K4InI4Br (No. 8); r2SCAN meta-GGA (remark: doubtful); average electron effective mass: 0.43 mₑ
CaAg3Ga2 (No. 65), -1% (001) biaxial strain; HSE06 hybrid DFT (remark: without LO-TO splitting); highest phonon wavenumber at q = 0 (without LO–TO splitting): 226 cm-1
CdPb5Se6 (No. 12); SOGGA11-X; calculated E_g^dir: 2.747 eV
YSi2TaS8 (No. 119); MACE-MPA-0 (machine-learned potential); stiffness matrix element C44: 38.03 GPa; isotropic Poisson ratio (VRH): 0.325; polycrystalline longitudinal sound velocity: 5.443 km s⁻¹; S-wave velocity of the polycrystalline material: 2.772 km s⁻¹; θ_D from elastic constants: 330.5 K
Mn3Fe5 (R32); r²SCAN+rVV10; N(E) within ~0.2 eV of E_F: 0.663 states/eV per atom; spin polarization near E_F: -52.45 %; maximum local spin moment: 3.471 μB
BaSr5O6 (No. 189); DFT-LDA; formation energy from the elements: -3.0 eV/atom
Cd4MgTe5 (Imm2); DFT (PBEsol) (remark: doubtful); static relative permittivity: 11
MgIn8 (No. 139); DFT (PBEsol) (remark: without LO-TO splitting); highest phonon wavenumber at q = 0 (without LO–TO splitting): 156 cm-1
ScAu5 (No. 189); PET-OMat-S (machine-learned potential); formation energy from the elements: -0.4 eV/atom
CsHF (No. 12), uniaxial strain ε = +0.75% along [100]; DFT (PBEsol); calculated E_g^dir: 5.665 eV
half-Heusler LiMgP; RS-DDH; calculated band gap: 2.3 eV; vs experiment: optical gap 2.43 eV (taken as a direct gap, at an unstated temperature)
MgCdSn2SbAs3 (No. 8); r²SCAN+rVV10; N(E) within ~0.2 eV of E_F: 0.049 states/eV per atom
ordered Mg0.5Zn0.5O (No. 31), +1.6% (001) biaxial strain; HSE06 hybrid DFT; calculated E_g^dir: 3.498 eV; vs experiment: Mg0.5Zn0.5O (alloy, P63mc): band gap 4.5 eV (film)
RbBiTe2 (R-3m); PBEsol on HSE06 bands with spin–orbit coupling; direction-averaged μ_e at 300 K: 149.6 cm²/Vs; μ_n (⊥ c, T = 300 K): 206.2 cm²/Vs; c-axis electron mobility at 300 K: 36.25 cm²/Vs
CsBi2F7 (No. 65), uniaxial strain ε = -0.75% along [001]; HSE06 hybrid DFT; lowest ω_opt(Γ) (< 0 if imaginary): -47.22 cm-1
ordered W0.375Mo0.625 (No. 5), keeping the Ta3Mo5 lattice; HSE06 hybrid DFT; calculated band gap: 0.0 eV
TeSe7O18 (No. 146); r²SCAN+D3(BJ); crystallographic density D_x: 4.759 g/cc; nearest-neighbor distance averaged over all atoms: 1.737 Å; lattice parameter c: 14.09 Å; mean Te–neighbor distance (4 nearest neighbors): 1.937 Å; mean Se–neighbor distance (4 nearest neighbors): 1.908 Å
Al3AsSb2 (No. 156), 0.5 GPa; PBEsol on HSE06 bands with spin–orbit coupling; direction-averaged μ_e at 300 K: 2634 cm²/Vs; μ_n (⊥ c, T = 300 K): 2883 cm²/Vs; c-axis electron mobility at 300 K: 2136 cm²/Vs; hole mobility at 300 K averaged over x, y and z: 762.0 cm²/Vs; μ_h,ab (300 K): 1053 cm²/Vs; μ_h along c at 300 K: 180.0 cm²/Vs
Ti2N (No. 164); HSE03; average volume per atom: 12 Å^3/atom; vs experiment: Ti2N (I41/amd): volume 12.58 Å³/atom (diffraction)
CSe2 (No. 64), 1.5 GPa; HSE06+D3 (remark: doubtful: two programs disagree under rVV10); a: 6.358 Å; unit-cell edge length b: 5.584 Å; lattice parameter c: 9.007 Å
ZrAgInSn (No. 47); r²SCAN+SOC; calculated band gap: 0.0 eV
MnPt2Ni9 (P-3m1); DFT (PBEsol); N(E) within ~0.4 eV of E_F: 1.334 states/eV per atom; spin polarization near E_F: -35.22 %; Voigt–Reuss–Hill shear modulus: 100.3 GPa; modulus of elasticity (Hill average): 261.4 GPa; maximum zone-centre vibrational frequency of the computational cell: 286.1 cm-1; maximum local spin moment: 3.374 μB
SiGeS2Se2 (No. 164); vdW-DF2; average volume per atom: 23 Å^3/atom
CaMgPO4F (No. 15); r²SCAN+D4; average high-frequency dielectric constant: 2.623; isotropically averaged refractive index n(λ → ∞): 1.619; vs experiment: refractive index 1.594 (isokite, at 589 nm, monoclinic)
NiPt5Co2 (No. 139); vdW-DF-cx; total magnetic moment per atom: 0.8 μ_B/atom
NiAs-type MgO (No. 194); PBEsol on HSE06 bands with spin–orbit coupling; direction-averaged μ_e at 300 K: 291.7 cm²/Vs; μ_n (⊥ c, T = 300 K): 281.9 cm²/Vs; c-axis electron mobility at 300 K: 311.2 cm²/Vs; vs experiment: MgO (Fm-3m): electron mobility 10 cm²/(V s); MgO (rocksalt, Fm-3m): electron mobility 10 cm²/(V s) (300 K, Hall mobility)
TaNbSi2C4 (No. 156), -3% (10-10) biaxial strain; HSE06 hybrid DFT; E_strained − E_unstrained: 32.32 meV per atom; ⟨σ_∥⟩ (tension positive): -14.81 GPa
CrTiAs2 (P-3m1), on the lattice of CrHfAs2; optPBE-vdW; calculated band gap: 0.0 eV
TeSe2 (No. 5), uniaxial strain ε = -1% along [010]; GLLB-SC; calculated E_g^dir: 1.702 eV
Ca2LaNbO6 (No. 148); DFT (PBEsol); lowest ω_opt(Γ) (< 0 if imaginary): 110.0 cm-1; average high-frequency dielectric constant: 4.670; isotropically averaged refractive index n(λ → ∞): 2.161; Δn (n_e − n_o): 0.014
La3YSc4Sb4 (No. 107); HISS; calculated band gap: 0.0 eV
Hg5SSeTe3 (No. 160), uniaxial strain ε = +2% along [0001]; DFT-LDA; average volume per atom: 31 Å^3/atom